Computed values

crystal  symmetry  case  expt.  theory  remark  result
MgCd₂Zn₃O₆ (magnesium cadmium zinc oxide)  Cm, #8  P = 10 GPa  -  PBEsol  -  volume per atom 12.3 Å^3/atom
ScBiRu₂O₆ (scandium bismuth ruthenium oxide)  R3, #146  -  -  MACE-MPA-0 (machine-learned potential)  -  polycrystalline shear modulus in the Voigt-Reuss-Hill approximation 37.35 GPa; Hill-averaged Young's modulus 104.5 GPa; c11 221.7 GPa; c12 154.7 GPa; c13 150.6 GPa; c33 194.4 GPa
BaSrHf₂O₆ (barium strontium hafnium oxide)  P4/mmm, #123  -  -  PBEsol  -  electron effective mass 0.48 m0
copper magnesium tin sulfide  I4̄, #82  (001) biaxial strain, ε = +3%  Cu2MgSnS4 (I-4): band gap = 1.55 eV (film, optical absorption)  PBE  doubtful: the gap is so narrow that the bands may be crossed or inverted  theoretical min. direct gap 0.142 eV
wurtzite cadmium telluride  P6₃mc, #186  -  CdTe (F-43m): Poisson's ratio = 0.4; CdTe (sphalerite, F-43m): Debye temperature = 163 K (0 K); CdTe (zincblende, F-43m): longitudinal speed of sound = 3.4 km/s (300 K), transverse speed of sound = 1.7 km/s (300 K)  optB88-vdW  -  c33 63.87 GPa; c44 10.17 GPa; Poisson's ratio (Voigt–Reuss–Hill average) 0.353; polycrystalline longitudinal sound velocity 3.129 km s⁻¹; isotropic aggregate VS 1.492 km s⁻¹; Debye temperature from elastic constants 150.5 K
In4Se3S  R3m  -  -  SevenNet-l3i5+D3(BJ) (machine-learned potential)  -  volume per atom 28.9 Å^3/atom
1T-titanium diselenide  -  -  plasma energy = 0.992 eV (single crystal, in the basal plane, 300 K, Drude-Lorentz fit to infrared reflectance)  PBE+D3(BJ)  -  D(E) averaged from about 0.2 eV below to about 0.2 eV above EF 0.313 states/eV per atom; average vF 4.188 10⁵ m/s; intraband plasma frequency ωp (isotropic average) 2.815 eV; ħω_p,ab 3.093 eV; Drude plasma energy ħω_p along the c axis 2.155 eV; (ρλ)_avg over directions 30.22 10⁻¹⁶ Ω m²
ZrZn₄P₂As₂  P4/mmm, #123  (001) biaxial strain, ε = +2%  -  PBEsol  -  lattice parameter along the a axis 3.976 Å; lattice constant c 11.24 Å; theoretical density 5.277 g/cm3; mean nearest-neighbor separation 2.470 Å; shortest Zn–X distance (X in the first shell) 2.358 Å; longest Zn–neighbour distance in the first coordination sphere 2.811 Å